How well do first-principles methods describe Li2HgP4O12 (P21/c)?

Volume: calculated: r2SCAN meta-GGA 11.93 Å³/atom | lab: 11.84 Å³/atom (diffraction)